DFT results

YTlOSe (space group Pmm2, no. 25) by PBEsol (remark: doubtful) -> hole conductivity effective mass (directional harmonic mean) 0.501 m_0
C54-TiSi<sub>2</sub>, +0.5% (001) biaxial strain by PBE -> lattice parameter a 4.836 angstrom, b-axis length 8.318 angstrom, c-axis lattice parameter 8.557 angstrom, ρ 4.015 g/cm3, average distance from each atom to its closest neighbor 2.546 angstrom, minimum first-shell distance around Si 2.538 angstrom [lab value: TiSi2 (Fddd): a = 4.8, b = 8.27, c = 8.55 Å (quoted from Rosenkranz and Frommeyer, on the paper's own axes); unstrained TiSi2 (Fddd): density = 4.043 g/cm³]
hexagonal GeO<sub>2</sub>, under uniaxial strain of -0.75% in the [11-20] direction by PW91 -> calculated band-gap energy 3.14 eV [lab value: unstrained GeO2 (hexagonal, quartz type, P3121): band gap = 6.6 eV]
potassium mercury oxide KHg<sub>3</sub>O<sub>2</sub> (space group Pmma, no. 51) by SevenNet-0 (machine-learned potential) (remark: doubtful: it includes the strain energy of another functional's geometry) -> formation energy -0.21 eV atom⁻¹
gallium telluride GaTe (space group P6<sub>3</sub>mc, no. 186) by PBE+D3 -> volume 31.0 Å3/atom [lab value: GaTe (C2/m): volume = 29.94 Å³/atom (diffraction)]
RuNiAl2 (space group P4/mmm) by PBE -> DOS near E<sub>F</sub> (about ±0.2 eV) 0.351 states/eV per atom, mean Fermi velocity ⟨v<sub>F</sub>⟩ 5.305 10⁵ m/s, Hill-averaged shear modulus G<sub>H</sub> 100.9 GPa, Hill Young's modulus E<sub>H</sub> 254.3 GPa, elastic stiffness c11 283.2 GPa, elastic stiffness c12 128.9 GPa
Si<sub>2</sub>CGe (space group P3m1, no. 156) by PBE -> formation energy 0.35 eV atom⁻¹
ZnAlPS (space group R3m, no. 160), using the ZnGaPS cell parameters by HSE06@PBE -> calculated band-gap energy 2.95 eV
Ge<sub>9</sub>Si (space group I-4m2, no. 119) by PBEsol -> lattice parameter a 4.001 angstrom, c-axis lattice parameter 28.12 angstrom, ρ 5.031 g/cm3, average distance from each atom to its closest neighbor 2.441 angstrom, minimum first-shell distance around Ge 2.416 angstrom, distance from germanium to the furthest atom in its first coordination sphere 2.455 angstrom
magnesium lanthanum aluminum oxide MgLaAlO<sub>4</sub> (space group I4mm, no. 107) by PBEsol -> average electron effective mass 0.35 m_0
Si<sub>6</sub>C<sub>5</sub>Ge (space group Cm, no. 8), +2.4% (001) biaxial strain by PET-OMAD-S (machine-learned potential) -> energy relative to the unstrained structure 16.79 meV/atom, ⟨σ<sub>∥</sub>⟩ (tension positive) 9.222 GPa
gallium aluminum antimonide GaAlSb<sub>2</sub> (space group P-4m2, no. 115) by r2SCAN+rVV10 -> volume 28.8 Å3/atom
lithium oxide Li<sub>2</sub>O (space group Fm-3m, no. 225), +3.6% biaxial strain parallel to (001), zero out-of-plane strain by PBEsol -> total (electronic + ionic) dielectric constant 8.6 [lab value: unstrained Li2O (Fm-3m): static permittivity = 6 (at 7-15 GHz, before irradiation, microwave cavity perturbation)]
dysprosium cerium iron silicide DyCeFe<sub>2</sub>Si<sub>2</sub> (space group P4mm, no. 99), +1% (001) biaxial strain by PBEsol -> DOS near E<sub>F</sub> (about ±0.2 eV) 1.758 states/eV per atom, spin polarization around the Fermi energy -58.82 %, highest spin magnetic moment among all atomic sites 4.690 Bohr magnetons, energy relative to the unstrained structure 2.368 meV/atom, ⟨σ<sub>∥</sub>⟩ (tension positive) 2.377 GPa
Cu2AlInTe4 (space group I-4) by PET-OMat-S (machine-learned potential) -> formation energy -0.31 eV atom⁻¹
Ti-Ir-Ag compound Ti<sub>6</sub>IrAg (space group Pm-3, no. 200) by MACE-MPA-0 (machine-learned potential) -> bulk modulus K 141 GPa